Simulation summary

We ran vdW-DF-cx on ZrIn [Pm-3m] and found that its electronic density of states near the Fermi level (within about 0.2 eV) is 1.284 states/eV per atom and its avg. Fermi velocity vF is 3.217 10⁵ m/s. When Pb4SSeTe2 [C2/m] (uniaxial strain ε = +0.75% along [100]) is calculated with PET-OMat-S (machine-learned potential), the E(ε) − E(0) is 0.237 meV atom⁻¹ and the uniaxial stress (tension positive) is 0.292 GPa. When Co3Cu4Al5 [Cmm2] is calculated with PBEsol, the average volume per atom is 12.8 Å^3/atom. When WMo3Se8 [Pmm2] ([100]–[010] shear strain: +1.2%) is calculated with PBE+D3(BJ), the theoretical min. direct gap is 1.036 eV. When ZnIn2SnO6 [P-6m2] (at 5 GPa) is calculated with HSE06, the theoretical band-gap energy is 0.28 eV. We ran MACE-MPA-0 (machine-learned potential) on PtSn4 [Ccce] ((001) plane strained biaxially by +2%) and found that its average volume per atom is 25.1 Å^3/atom. As measured, unstrained PtSn4 (Ccce) has a volume of 23.39 Å³/atom (diffraction). We ran PBE on AgBi [Fm-3m] and found that its electronic density of states near the Fermi level (within about 0.2 eV) is 0.485 states/eV per atom and its avg. Fermi velocity vF is 11.62 10⁵ m/s. We ran optB88-vdW on TiZr2N3 [P-3m1] and found that its average volume per atom is 11.4 Å^3/atom. When HgPtP [P4/nmm] (external pressure of 1.5 GPa) is calculated with r2SCAN, the average volume per atom is 17.9 Å^3/atom. We ran PBEsol on CeRu2Si2 [I4/mmm] and found that its magnetic moment is 0.06 Bohr magnetons per atom. We ran PET-MAD-S 1.6 (machine-learned potential) on wurtzite InP [P63mc] (uniaxial strain ε = -1% along [0001]) and found that its E(ε) − E(0) is 0.898 meV atom⁻¹ and its uniaxial stress (tension positive) is -1.117 GPa. We ran LDA on Ba2HfZrO6 [P4/mmm] (external pressure of 3 GPa) (remark: doubtful) and found that its harmonic mean of the directional hole effective masses is 1.155 m_0. When Mn2SbPb [P-6m2] ((0001) plane strained biaxially by +2%) is calculated with PBE, the magnetic moment is 1.64 Bohr magnetons per atom. When Mn2AlSb [P21] (uniaxial strain ε = +1% along [001]) is calculated with PBE, the average volume per atom is 15.3 Å^3/atom. When ScGaO3 [P63/mmc] (+1% biaxial strain in the (0001) plane) is calculated with PBEsol, the lattice constant a is 3.322 Å, the unit-cell edge length c is 11.61 Å, the density ρ is 4.868 g/cc, the average nearest-neighbor distance is 1.973 Å, the distance from gallium to the closest atom in its first coordination shell is 1.918 Å and the largest Ga–ligand distance in the first coordination shell is 1.941 Å. We ran r2SCAN on RuSn2 [I4/mcm] (external pressure of 10 GPa) and found that its relative volume change is -6.196 %. When IrPt2NiSi4 [Pm] is calculated with MACE-MPA-0 (machine-learned potential), the Hill-averaged shear modulus GH is 82.20 GPa, the Hill Young's modulus EH is 215.5 GPa, the VRH Poisson's ratio is 0.311, the longitudinal sound speed in the polycrystalline material is 5.239 km/s, the aggregate shear-wave velocity VS is 2.744 km/s and the Debye characteristic temperature from elastic data is 376.2 K. When InAlN2 [P4/mmm] is calculated with PET-OMat-S (machine-learned potential) (remark: without LO-TO splitting), the top zone-centre optical mode is 620 1/cm. When rutile NiF2 is calculated with r2SCAN, the wavenumber of the lowest-lying optical phonon at the Brillouin zone centre (negative if imaginary) is 57.97 1/cm. When CoNiSi2 [Pmc21] (+3% biaxial strain in the (010) plane) is calculated with GFN1-xTB (tight binding), the average volume per atom is 13.3 Å^3/atom. We ran WC on Ti2SeS [Pmc21] and found that its electronic density of states near the Fermi level (within about 0.2 eV) is 0.531 states/eV per atom. When ScBi2AlO6 [R3] ((0001) plane strained biaxially by +3%) is calculated with HSE06, the theoretical band-gap energy is 4.19 eV. We ran GFN1-xTB (tight binding) on W2MoReS8 [P-6m2] (external pressure of 1 GPa) (remark: doubtful: it relaxed to a cell whose proportions differ from the given one's by over 8%) and found that its average volume per atom is 17.0 Å^3/atom. We ran PBEsol on AgAu2Sn [Pmm2] (+3.6% uniaxial strain along [010]) (remark: doubtful: the k-mesh, or the interpolation on it, may be too coarse) and found that its E(ε) − E(0) is 3.139 meV atom⁻¹ and its uniaxial stress (tension positive) is 0.943 GPa. When InScZnO4 [R3m] (uniaxial strain ε = -2% along [11-20]) is calculated with SevenNet-l3i5 (machine-learned potential), the E(ε) − E(0) is 2.244 meV atom⁻¹ and the uniaxial stress (tension positive) is -2.755 GPa. We ran PBE+D3 on SrCaSn2O6 [Fm-3m] and found that its harmonic mean of the directional hole effective masses is 1.054 m_0. When GaAl7P8 [Pm] is calculated with optB88-vdW (remark: doubtful: it includes the strain energy of another functional's geometry), the ΔHf is -0.71 eV per atom. We ran PBEsol on TiPO4 [Cmcm] ((010) plane strained biaxially by -1%) and found that its E(ε) − E(0) is 2.010 meV atom⁻¹ and its mean in-plane stress (negative in compression) is -2.721 GPa. When YInN2 [P4/mmm] is calculated with PBEsol, the Hill-averaged shear modulus GH is 107.8 GPa, the Hill Young's modulus EH is 265.9 GPa, the elastic stiffness c11 is 320.9 GPa, the elastic stiffness c12 is 79.53 GPa, the elastic stiffness c13 is 98.65 GPa and the elastic stiffness c33 is 300.7 GPa. When Zr2TiSiO8 [I-4m2] is calculated with SevenNet-l3i5 (machine-learned potential), the elastic stiffness c44 is 46.80 GPa, the VRH Poisson's ratio is 0.349, the longitudinal sound speed in the polycrystalline material is 7.957 km/s, the aggregate shear-wave velocity VS is 3.830 km/s and the Debye characteristic temperature from elastic data is 559.9 K. When La2YAl3O9 [P-3m1] is calculated with SevenNet-l3i5 (machine-learned potential) (remark: without LO-TO splitting), the top zone-centre optical mode is 762 1/cm. When Lu2ScTiO6 [I4/m] is calculated with PBE (remark: doubtful), the ΔHf is -3.08 eV per atom.